Simulation summary

Task: estimate the r²SCAN result for Mg9GaSn2 [P4/mmm] (remark: metallic, and in good metals electrons carry most of the heat).
Answer: K/μ 1.71, longitudinal wave speed c_L 4.98 km/s, transverse speed of sound 2.85 km/s, Debye sound velocity v_D 3.17 km/s, Debye temperature T_D 339 K and minimum lattice contribution to the thermal conductivity 0.77 W/(m K)

Q: What does r²SCAN give for PdRhF6 [P21/c]?
A: The K/μ is 2.18, the longitudinal wave speed c_L is 3.93 km/s, the transverse speed of sound is 2.10 km/s, the Debye sound velocity v_D is 2.34 km/s, the Debye temperature T_D is 300 K and the minimum lattice contribution to the thermal conductivity is 0.84 W/(m K).

Q: What does r²SCAN+rVV10 give for InGa₄S₇ [Pmn2₁]?
A: The K/μ is 1.49, the longitudinal wave speed c_L is 3.79 km/s, the transverse speed of sound is 2.25 km/s, the Debye sound velocity v_D is 2.50 km/s, the Debye temperature T_D is 260 K and the minimum lattice contribution to the thermal conductivity is 0.56 W/(m K).

Q: What does r²SCAN+U give for Ni₃OF₅ [Pmn2₁]?
A: The K/μ is 2.76, the longitudinal wave speed c_L is 6.12 km/s, the transverse speed of sound is 3.02 km/s, the Debye sound velocity v_D is 3.39 km/s, the Debye temperature T_D is 454 K and the minimum lattice contribution to the thermal conductivity is 1.4 W/(m K).

Task: estimate the r²SCAN result for Gd2S3-type Sc₂O₃.
Answer: K/μ 2.22, longitudinal wave speed c_L 8.09 km/s, transverse speed of sound 4.29 km/s, Debye sound velocity v_D 4.79 km/s, Debye temperature T_D 656 K and minimum lattice contribution to the thermal conductivity 2.0 W/(m K)
As measured, Sc2O3 (Ia-3) has a longitudinal speed of sound of 8.803 km/s (polycrystal, 99.8% dense, ultrasonic pulse-echo) and a transverse speed of sound of 4.801 km/s (polycrystal, 99.8% dense, ultrasonic pulse-echo).

Q: What does r²SCAN+rVV10 give for C4H11ClSi [Pna21]?
A: The K/μ is 2.27, the longitudinal wave speed c_L is 3.31 km/s, the transverse speed of sound is 1.75 km/s, the Debye sound velocity v_D is 1.95 km/s, the Debye temperature T_D is 268 K and the minimum lattice contribution to the thermal conductivity is 0.81 W/(m K).

Q: What does r²SCAN give for Mg₂Ir₃Si [Cmmm] (remark: metallic, and in good metals electrons carry most of the heat)?
A: The K/μ is 1.70, the longitudinal wave speed c_L is 5.12 km/s, the transverse speed of sound is 2.94 km/s, the Debye sound velocity v_D is 3.27 km/s, the Debye temperature T_D is 405 K and the minimum lattice contribution to the thermal conductivity is 1.1 W/(m K).

Task: estimate the r²SCAN result for Ba2Pd6SnB [R-3m] (remark: metallic, and in good metals electrons carry most of the heat).
Answer: K/μ 3.68, longitudinal wave speed c_L 3.79 km/s, transverse speed of sound 1.69 km/s, Debye sound velocity v_D 1.91 km/s, Debye temperature T_D 208 K and minimum lattice contribution to the thermal conductivity 0.53 W/(m K)

Task: estimate the r²SCAN+rVV10 result for Sr2CaAsN [P4/mmm].
Answer: K/μ 1.22, longitudinal wave speed c_L 5.41 km/s, transverse speed of sound 3.39 km/s, Debye sound velocity v_D 3.73 km/s, Debye temperature T_D 383 K and minimum lattice contribution to the thermal conductivity 0.81 W/(m K)

Q: What does r²SCAN give for Y2InAl [P4/mmm] (remark: metallic, and in good metals electrons carry most of the heat)?
A: The K/μ is 2.18, the longitudinal wave speed c_L is 4.41 km/s, the transverse speed of sound is 2.35 km/s, the Debye sound velocity v_D is 2.63 km/s, the Debye temperature T_D is 268 K and the minimum lattice contribution to the thermal conductivity is 0.59 W/(m K).

Task: estimate the r²SCAN result for HfTa₈Nb₂ [C2/m] (remark: metallic, and in good metals electrons carry most of the heat).
Answer: K/μ 3.59, longitudinal wave speed c_L 4.10 km/s, transverse speed of sound 1.85 km/s, Debye sound velocity v_D 2.08 km/s, Debye temperature T_D 235 K and minimum lattice contribution to the thermal conductivity 0.62 W/(m K)

Q: What does r²SCAN give for Sr₃Ga₄Ge₄ [C2/m] (remark: metallic, and in good metals electrons carry most of the heat)?
A: The K/μ is 1.66, the longitudinal wave speed c_L is 4.21 km/s, the transverse speed of sound is 2.43 km/s, the Debye sound velocity v_D is 2.70 km/s, the Debye temperature T_D is 280 K and the minimum lattice contribution to the thermal conductivity is 0.61 W/(m K).

Q: What does r²SCAN+rVV10 give for Y₆Si₂SbSe₃ [C2/m] (remark: metallic, and in good metals electrons carry most of the heat)?
A: The K/μ is 1.51, the longitudinal wave speed c_L is 5.15 km/s, the transverse speed of sound is 3.06 km/s, the Debye sound velocity v_D is 3.39 km/s, the Debye temperature T_D is 343 K and the minimum lattice contribution to the thermal conductivity is 0.73 W/(m K).

Task: estimate the r²SCAN result for VCo₅Ga₂ [I4/mmm] (remark: metallic, and in good metals electrons carry most of the heat).
Answer: K/μ 1.90, longitudinal wave speed c_L 5.87 km/s, transverse speed of sound 3.26 km/s, Debye sound velocity v_D 3.63 km/s, Debye temperature T_D 477 K and minimum lattice contribution to the thermal conductivity 1.3 W/(m K)

Task: estimate the r²SCAN result for Ti₂MnPdSb₂ [R3m] (remark: metallic, and in good metals electrons carry most of the heat).
Answer: K/μ 1.95, longitudinal wave speed c_L 4.84 km/s, transverse speed of sound 2.67 km/s, Debye sound velocity v_D 2.98 km/s, Debye temperature T_D 331 K and minimum lattice contribution to the thermal conductivity 0.79 W/(m K)

Q: What does r²SCAN give for Ba₃ZrIr₂O₉ [P6₃/mmc]?
A: The K/μ is 2.11, the longitudinal wave speed c_L is 5.53 km/s, the transverse speed of sound is 2.98 km/s, the Debye sound velocity v_D is 3.33 km/s, the Debye temperature T_D is 411 K and the minimum lattice contribution to the thermal conductivity is 1.1 W/(m K).